Task: estimate the r²SCAN+rVV10 result for CaMg₂Sb₂O₈ (No. 147).
Answer: computed energy gap 2.9 eV

Task: estimate the OFR2 result for Y₃Lu₃Al₂O₂ (No. 69).
Answer: density of states within about 0.4 eV of the Fermi energy 0.578 states/eV per atom

Q: What does HSE06 give for MnPd₂PtO₆ (No. 65) (remark: doubtful)?
A: The computed energy gap is 0.3 eV.

Q: What does r²SCAN give for PbP2O6 (C2/m)?
A: The frequency of the lowest Γ-point optical mode (negative values denote imaginary frequencies) is -547.5 1/cm, the mean electronic dielectric constant ε∞ is 3.130 and the isotropically averaged refractive index n(λ → ∞) is 1.769.
As measured, PbP2O6 (amorphous) has a refractive index of 1.772 (at 546.1 nm).

Q: What does TM give for NbMo3 (P4/mmm)?
A: The density of states within about 0.2 eV of the Fermi energy is 0.533 states/eV per atom.

Q: What does PET-OMat-S (machine-learned potential) give for Ca₃SnPb₂Te₆ (No. 12)?
A: The enthalpy of formation is -1.0 eV atom⁻¹.

Task: estimate the r²SCAN result for Cd3HgS3Te (Pc).
Answer: me* 0.11 mₑ

Task: estimate the HSE06 result for ZnBe₄SSe₄ (No. 119).
Answer: enthalpy of formation -0.9 eV atom⁻¹

Task: estimate the evGW@r²SCAN result for W₄SeTe₇ (No. 8).
Answer: computed lowest direct bandgap 1.463 eV

Task: estimate the HSE06 result for Y₃ZnAl₃Si₂ (No. 189).
Answer: enthalpy of formation -0.7 eV atom⁻¹

Q: What does optB86b-vdW give for 10H-SiC (No. 156) (under 16 GPa)?
A: The cell volume per atom is 10 Å³ per atom.
When SiC (P3m1) at ambient pressure is measured, the volume is 10.34 Å³/atom (diffraction).

Q: What does r²SCAN+D3(BJ)-ATM give for CuZn₂AlS₄ (No. 121)?
A: The mean electronic dielectric constant ε∞ is 5.729, the isotropically averaged refractive index n(λ → ∞) is 2.393 and the birefringence (ne − no) is -0.010.

Q: What does GGA-PBEsol give for Cs2PtF4Cl2 (I4/mmm)?
A: The elastic modulus C13 is 5.56 GPa, the elastic modulus C33 is 14.33 GPa, the elastic modulus C44 is 4.29 GPa, the isotropic Poisson ratio (VRH) is 0.274, the longitudinal acoustic velocity (polycrystalline average) is 2.104 km s⁻¹ and the vt (polycrystal) is 1.174 km s⁻¹.

Task: estimate the r²SCAN result for Ti2Mo2Pt (I4/mmm).
Answer: electrical resistivity at 300 K 21 uOhm cm

Task: estimate the rev-vdW-DF2 result for Y₂AlGaO₄S₂ (No. 107).
Answer: cell volume per atom 15 Å³ per atom

Task: estimate the HSEsol result for NaLaHgBr₆ (No. 149) (under 1 GPa).
Answer: cell volume per atom 31 Å³ per atom

Task: estimate the HSE06 result for CdMg₃ZnS₂Te₃ (No. 8).
Answer: computed energy gap 2.2 eV

Q: What does GGA-PBEsol give for Pd6AgAu3In2 (Cm)?
A: The avg. NN distance at the In site (12 neighbors) is 2.838 Å.

Task: estimate the vdW-DF-cx+SOC result for VRh (No. 221).
Answer: computed energy gap 0.0 eV

Q: What does HSE06 give for HfFeIrIn (No. 216)?
A: The arithmetic mean of the Voigt and Reuss shear moduli is 121.7 GPa, the Young's modulus E in the Hill approximation is 303.1 GPa, the elastic modulus C11 is 323.1 GPa, the elastic modulus C12 is 136.3 GPa, the elastic modulus C44 is 145.2 GPa and the isotropic Poisson ratio (VRH) is 0.245.

Q: What does GFN1-xTB (tight binding) give for GaAs (remark: without LO-TO splitting)?
A: The maximum zone-center phonon frequency (no LO-TO splitting) is 213 1/cm.
In experiments on GaAs (F-43m), the highest zone-centre phonon is 267.5 cm⁻¹ (zone-centre TO phonon).

Q: What does PET-MAD-S 1.6 (machine-learned potential) give for NiAs-type SnCu (biaxially strained by +1% in the (0001) plane)?
A: The frequency of the lowest Γ-point optical mode (negative values denote imaginary frequencies) is 97.40 1/cm.

Q: What does GGA-PBEsol give for Nb₄SnC₂P (No. 187) (using the Nb₄GaC₂P cell parameters)?
A: The electrical resistivity at 300 K is 18 uOhm cm.

Q: What does optB88-vdW give for Mg3GeC2N6 (C2/m) (remark: doubtful: it includes the strain energy of another functional's geometry)?
A: The mixing energy relative to MgCN₂ and MgGeN₂ in the R3̄m structure is 167.9 meV atom⁻¹.